Calculations on rhombohedral Al<sub>3</sub>V<sub>3</sub>N<sub>8</sub> in R-3m, #166 (-1.5% (0001) biaxial strain) with PET-MAD-S 1.6+D3(BJ) (machine-learned potential) yield a volume of 9.4 Å³/atom.
Calculations on monoclinic Y<sub>3</sub>ScO<sub>6</sub> in Cm, #8 with DFT (PBE) yield an enthalpy of formation of -3.50 eV per atom.
With DFT-LDA, we obtain for triclinic YScIn<sub>2</sub>N<sub>4</sub> in P-1, #2 a volume of 12.4 Å³/atom.
With DFT (PBEsol), we obtain for PbMgFeH6 in F-43m (at 8 GPa) a volume of 8.2 Å³/atom.
Calculations on alpha-Si3N4 in P31c (-1.5% biaxial strain in the (0001) plane) with DFT-LDA yield a hole effective mass (harmonic mean over directions) of 1.511 m_0.
With HSE06 hybrid DFT, we obtain for trigonal CdHg<sub>2</sub>Te<sub>3</sub> in P3m1, #156 (remark: doubtful: differences from other cells or methods may come from unequal k-meshes, smearings or other settings) a calculated E<sub>g</sub> of 0.37 eV.
With rev-vdW-DF2, we obtain for PtReS4 in P2/m (at 1 GPa) a DOS near E<sub>F</sub> (about ±0.2 eV) of 0.544 states/eV per atom.
With PBE+D3(BJ), we obtain for AlBNAs in P-6m2 (+0.5% biaxial strain in the (0001) plane) (remark: doubtful) a hole effective mass (harmonic mean over directions) of 1.040 m_0.
With r2SCAN meta-GGA, we obtain for YIn4N5 in I4/m (+0.75% biaxial strain in the (001) plane) a lattice constant a of 7.460 Å, a lattice parameter c of 4.744 Å, a theoretical density of 7.776 g/cm³, a mean nearest-neighbour distance of 2.301 Å, a min. In–1NN distance of 2.285 Å and a maximum distance from In to its first-shell neighbors of 2.380 Å.
Calculations on trigonal Sb<sub>4</sub>NI in P3m1, #156 with rev-vdW-DF2 yield a volume of 26.2 Å³/atom.
With DFT (PBE), we obtain for SrSnS3 in Pnma a theoretical density of 4.107 g/cm³, a mean nearest-neighbour distance of 2.667 Å, a lattice constant a of 7.215 Å, a cell length b of 9.833 Å, a lattice parameter c of 6.897 Å and an average nearest-neighbor distance at the 2-coordinate S site of 2.605 Å.
With rVV10, we obtain for trigonal Ga<sub>2</sub>NCl in P3m1, #156 an enthalpy of formation of -0.42 eV per atom.
Calculations on orthorhombic NbMoTiVSi<sub>4</sub> in Pmm2, #25 (-2.4% (010) biaxial strain) with DFT-LDA yield a volume of 13.8 Å³/atom.
With optB88-vdW, we obtain for rhombohedral ordered GeZr<sub>0.5</sub>Ti<sub>0.5</sub>O<sub>3</sub> in R3m, #160 (-1.2% uniaxial strain parallel to [0001]) a volume of 13.3 Å³/atom.
Calculations on fluorite-type silicon dioxide (P = 8 GPa) with DFT (PBE) yield a volume of 7.9 Å³/atom. In experiments on SiO2 (P3221) at ambient pressure, the volume is 13.03 Å³/atom (diffraction).
Calculations on rhombohedral Eu<sub>2</sub>Au<sub>6</sub>Al<sub>3</sub> in R-3c, #167 with PBE+U yield a net magnetization of 0.00 Bohr magnetons per atom.
Calculations on Chevrel phase Mo<sub>6</sub>CaS<sub>8</sub> (+1.6% uniaxial strain parallel to [0001]) with DFT (PBEsol) yield a calculated E<sub>g</sub> of 0.00 eV. In experiments on unstrained Mo6CaS8 (Chevrel phase, R-3), the band gap is 0 eV (a metal, no gap).
With DFT (PBEsol), we obtain for monoclinic ordered In<sub>0.25</sub>Sc<sub>0.75</sub>N in C2/m, #12 a volume of 11.5 Å³/atom.
With r2SCAN meta-GGA, we obtain for Au in Im-3m a volume of 17.7 Å³/atom. Experimentally, Au (Fm-3m) has a volume of 16.96 Å³/atom (diffraction).
Calculations on In3AlN2Sb2 in Cmm2 with DFT (PBE) yield a DOS near E<sub>F</sub> (about ±0.2 eV) of 0.278 states/eV per atom.
With DFT (PBEsol), we obtain for Na4In2SbAs in P4/mmm a theoretical density of 4.469 g/cm³, a mean nearest-neighbour distance of 3.148 Å, a lattice constant a of 4.452 Å, a lattice parameter c of 9.716 Å and an average nearest-neighbor distance at the 13-coordinate Na site of 3.340 Å.
Calculations on trigonal Sc<sub>2</sub>Ge<sub>2</sub>Te<sub>5</sub> in P-3m1, #164 (+1% (11-20) biaxial strain) with HSE06 hybrid DFT yield a calculated E<sub>g</sub> of 1.12 eV.
With BLYP, we obtain for orthorhombic VNbO<sub>4</sub> in Pmma, #51 a DOS near E<sub>F</sub> (about ±0.4 eV) of 0.421 states/eV per atom, a spin polarization near the Fermi level of 46.28 % and a largest local spin magnetic moment μ<sub>spin</sub> of 1.423 μ_B.
With DFT (PBE), we obtain for hexagonal ordered W<sub>0.5</sub>Mo<sub>0.5</sub>SeTe in P-6m2, #187 (+1.2% (0001) biaxial strain) a calculated E<sub>g</sub> of 0.58 eV.
With r2SCAN+D3(BJ)-ATM, we obtain for orthorhombic ordered Hf<sub>0.75</sub>Ti<sub>0.25</sub>N in Cmmm, #65 a B<sub>0</sub> of 280 GPa.
Calculations on trigonal ScInAl<sub>2</sub>As<sub>4</sub> in P3m1, #156 (+1.5% (0001) biaxial strain) with DFT (PBEsol) yield a hole effective mass (harmonic mean over directions) of 0.318 m_0.
With PBE+D3(BJ), we obtain for monoclinic BiSbTe<sub>3</sub> in P2/m, #10 (+1% uniaxial strain parallel to [010]) a maximum distance from Te to its first-shell neighbors of 3.216 Å and an average transverse strain of -0.335 %.
Calculations on CsLiZnF4 in P4/mmm (at 6 GPa) with PET-OMAD-S (machine-learned potential) yield a volume of 14.3 Å³/atom.
Calculations on rhombohedral ordered Si<sub>0.75</sub>Ge<sub>0.25</sub>O<sub>2</sub> in R-3, #148 (under biaxial strain of +3% in the (0001) plane, other dimensions fixed) with rev-vdW-DF2 yield a conduction-band effective mass of 0.30 m_0.
With PBE+D3(BJ), we obtain for triclinic In<sub>5</sub>NP<sub>3</sub>As in P1, #1 (ordered variant in Cm) a calculated E<sub>g</sub> of 0.00 eV.
Calculations on L12 Pt3Ga in Pm-3m with DFT (PBE) yield a B<sub>0</sub> of 216 GPa.
Calculations on rhombohedral SnC<sub>4</sub> in R3m, #160 with DFT (PBE) yield a DOS near E<sub>F</sub> (about ±0.2 eV) of 0.298 states/eV per atom.